DFT results

[r2SCAN] LiSr2AgAs2 (P-6m2, no. 187): formation energy = -1.07 eV per atom
[PBEsol] Cu2CdGeSSe3 (Cm, no. 8), at 4 GPa: lowest optical phonon at the zone centre (negative if imaginary) = 36.20 cm⁻¹
[PBEsol] MoCuZn2 (P4/mmm, no. 123): theoretical band gap = 0.00 eV
[rVV10] 1T-SnSe2 (P-3m1, no. 164), +3% uniaxial strain along [11-20]: energy relative to the unstrained cell = 5.133 meV/atom, uniaxial stress, positive in tension = 1.903 GPa
[PBEsol] Rb2PtS2 (Immm, no. 71): static dielectric constant = 9.2
[r2SCAN] In2O3 (P6_3/mmc, no. 194), at 6 GPa: volume = 13.0 Å³ per atom; vs lab value: In2O3 (R-3c) at ambient pressure: volume 12.61 Å³/atom (diffraction)
[PBEsol] Lu2ScInO (P4/mmm, no. 123), on the lattice of Y2ScInO: density of states within about 0.2 eV of the Fermi level = 0.754 states/eV per atom
[PBEsol] GaSbSSe3 (P1): formation energy = -0.22 eV per atom